Simulation summary

Meep, on r²SCAN+rVV10 with the gap of HSE06 run on Cu2ZnSiTe3S in No. 1 finished: wire-grid polarisation extinction ratio for 365 nm light = 20.5 dB, WGP transmittance at 365 nm = 70 %
HSE run on Ra8In8O19 in No. 8 finished: theoretical bandgap energy = 2.1 eV
r²SCAN+rVV10 run on In8BiAs7 in No. 216 finished: ΔH_f = -0.3 eV atom⁻¹
HSE run on Tl3BSe2S in No. 11 finished: theoretical bandgap energy = 1.2 eV
r²SCAN+DMFT at 600 K with no U on the anions, paramagnetic, at long wavelengths run on ScV2O6 in No. 2, double counting: following, bands: r2scan, kelvin: 600, wavelength: 633 finished: n(ω→0) from DMFT = 2.915
r²SCAN run on Bi2WO6 (BWO) in No. 41 finished: ΔH_f = -1.8 eV atom⁻¹; vs lab value: Bi2WO6 (Pca21): formation enthalpy -1441 kJ/mol (oxide-melt solution calorimetry)
HSE run on wurtzite gallium(III) phosphide finished: theoretical E_g^dir = 2.17 eV, theoretical band-gap energy (incl. SOC) = 2.13 eV; vs lab value: GaP (P63mc): band gap 2.19 eV (nanostructure, film, 10 K, photoluminescence excitation)
AMSET without the carriers' screening of phonons (r²SCAN's bands fitted to HSE06's, with spin-orbit coupling) run on Ga3O3(AsO4) in R3m finished: n-type carrier mobility at 900 K computed with AMSET = 13 cm² V⁻¹ s⁻¹, (S²σ)_max (n-type, T = 900 K, AMSET) = 2.3 μW/(cm K²), n-type Seebeck coefficient S (10¹⁹ cm⁻³, 900 K, AMSET) = -274 μV/K, peak n-type ZT at 900 K with an assumed lattice thermal conductivity = 0.17, AMSET electron mobility along the second-best axis at 900 K = 13 cm² V⁻¹ s⁻¹, electron POP scattering rate at 900 K (undoped crystal) = 385.1 per ps
r²SCAN run on Pt2Si3 in No. 194 finished: ⟨ε_2^inter⟩ (λ = 800–2500 nm) = 20.6, average C_abs/V of a small sphere in water (λ = 700–1350 nm) = 7.4 μm² per μm³, average C_abs/V of a small sphere in water (λ = 400–700 nm) = 16.2 μm² per μm³
r²SCANh run on Ag4HgGe2S7 in No. 9 finished: static dielectric constant = 12
r²SCAN run on Ir3B2 in No. 43 finished: net magnetic moment μ = 0.0 μB/atom
r²SCAN run on KSr2TaO5 in Immm finished: theoretical Kane energy E_P of the lowest direct interband transition = 0.00 eV
r²SCAN run on CuAlBr4 (copper(I) tetrabromoaluminate) in No. 112 finished: net magnetic moment μ = 0.0 μB/atom
HSE run on Ag3SnTe3 in No. 14 finished: theoretical E_g^dir = 0.86 eV
DFT-LDA run on RhCu2Ga7 in No. 128, compare: mixture finished: V_0 (LDA) = 14.69 A^3/atom, LDA formation energy = -0.240 eV atom⁻¹
r²SCAN+rVV10 run on CaB2C2 in I4/mcm finished: a-axis lattice thermal conductivity at room temperature (r2SCAN, phonon BTE) = 46.66 W/m-K, κ_ph(300 K) parallel to b from the Peierls–Boltzmann equation at the r²SCAN level = 46.66 W/m-K, c-axis phonon thermal conductivity κ_ph at room temperature (Boltzmann transport equation, r²SCAN meta-GGA) = 15.59 W/m-K, phonon MFP at 50% of cumulative κ_L at room temperature from the Boltzmann transport equation with r2SCAN = 26.2 nm, isotopically pure average lattice thermal conductivity at room temperature (r2SCAN, BTE) = 40.74 W/m-K, relative weight of four-phonon processes in the scattering of heat-conducting phonons at room temperature (r2SCAN Boltzmann transport) = 7.0 %
Meep, on r²SCAN+rVV10 run on Y4BiTe7 in No. 115 finished: wire-grid polarisation extinction ratio for 365 nm light = 31.8 dB, WGP transmittance at 365 nm = 64 %
r²SCAN run on Sc3Ni2Si3(041) surface in No. 63, NM calculation finished: surface energy σ = 1.6 J m-2
r²SCAN+rVV10 run on Zr3TiO8 in Fmm2, (001) surface finished: surface energy σ = 1.4 J m-2
r²SCAN run on Hf4NiIr in No. 97 finished: crystallographic density D_x = 14.30 g/cc, formation energy with respect to competing phases = 44 meV atom⁻¹, cohesion energy = 6.78 eV atom⁻¹, N(E_F) = 1.25 per eV per atom
G0W0@r²SCAN run on Sc4PtAl in F-43m finished: excited-electron lifetime at 2 eV from one-shot GW = 3.4 fs, single-shot GW inelastic MFP of excited electrons at 2 eV = 0.3 nm, single-shot GW inelastic MFP of excited electrons at 5 eV = 0.1 nm, G0W0 hole lifetime at 2 eV = 2.6 fs, G0W0 hole inelastic mean free path at 2 eV = 0.5 nm
r²SCAN run on Y2ZnAl3 in No. 69 finished: ΔH_f = -0.5 eV atom⁻¹
r²SCAN run on Y3Ag3Al8 in No. 71 finished: G = 55 GPa, elastic modulus = 136 GPa
r²SCAN run on Ca11(CN2)2N6 in No. 136 finished: net magnetic moment μ = 0.0 μB/atom